Calculated properties

Ti6O (space group P-31m, no. 162) (-1% [0001] uniaxial strain) was studied in GFN1-xTB (tight binding), where its volume equals 16 Å³/atom. In experiments on unstrained Ti6O (P-31m), the volume is 15.43 Å³/atom (diffraction).
Within DFT (PBEsol), FeRhAl2 (space group P4/mmm) is found to have an incompressibility of 202 GPa.
Sc4AsP3S8Se8 (space group C2, no. 5) was studied in DFT (r2SCAN), where its ρ equals 3.360 g cm⁻³, its mean nearest-neighbour (NN) spacing equals 2.196 angstrom, its a-axis length equals 21.15 angstrom, its lattice parameter b equals 7.695 angstrom, its length of lattice vector c equals 8.066 angstrom and its β (conventional cell) equals 111.5 °.
ScYAl2O6 (space group P-3m1, no. 164) was studied in DFT (PBEsol), where its average electron effective mass equals 0.42 mₑ.